Simulation summary

When Mo2Pt3Pd (Pmm2) is calculated with GGA-PBEsol, the longest Pt–X distance (X = first-shell neighbor) is 2.799 Å.
As measured, PbSO3 (P21/m) has a = 4.542, b = 5.333, c = 6.413 Å (single crystal, X-ray diffraction, on the paper's own axes). As measured, unstrained PbSO3 (scotlandite, monoclinic, P21/m) has a density of 6.44 g/cm³ (calculated from X-ray cell). When scotlandite (lead(II) sulfite) (under biaxial strain of +0.75% in the (010) plane) is calculated with GGA-PBEsol, the a-axis length is 4.508 Å, the unit-cell edge length b is 5.290 Å, the c-axis length is 6.364 Å, the mass density is 6.538 g cm⁻³, the mean nearest-neighbour distance is 1.749 Å and the minimum first-shell distance around O is 1.542 Å.
We ran AM05 on SnTe2 (tin ditelluride) (Fd-3m) (under biaxial strain of +3% in the (001) plane) and found that its DOS within ~0.4 eV of EF is 0.627 states/eV per atom.
Experiment gives NiAl (Pm-3m) a bulk modulus of 158 GPa. We ran GGA-PBEsol on B2 nickel monoaluminide (Pm-3m) and found that its bulk modulus B is 173 GPa.
When ordered Sn0.5Ge0.5O2 (Cmmm) (uniaxial [001] strain of +1.5%) is calculated with GGA-PBEsol, the a-axis length is 6.415 Å, the unit-cell edge length b is 6.535 Å, the c-axis length is 3.099 Å, the mass density is 6.527 g cm⁻³, the mean nearest-neighbour distance is 1.934 Å and the minimum first-shell distance around Sn is 2.039 Å.
When Ba2FeNbO6 (BFN) (P4/mmm) (under biaxial strain of +3% in the (001) plane) is calculated with CHGNet 0.3.0 (machine-learned potential), the atomic volume is 14.5 Å3/atom.
We ran vdW-DF-C09 on AgLi5Cl6 (C2/m) (under biaxial strain of -2% in the (010) plane) and found that its calculated direct band gap is 3.973 eV.
We ran DFT-LDA on WGeSiO6 (P2) and found that its atomic volume is 15.1 Å3/atom.
When Ag3Ni (Pmm2) is calculated with EAM (force field), the atomic volume is 15.9 Å3/atom.
We ran rev-vdW-DF2 on SnHg4Se4Te (R3m) and found that its formation energy per atom is -0.15 eV atom⁻¹.
We ran HSE06 hybrid DFT on a 2D form of GaTe (gallium(II) telluride) and found that its calculated direct band gap is 2.049 eV.
When Al4Co3 (C2/m) is calculated with GGA-PBE, the atomic volume is 14.1 Å3/atom.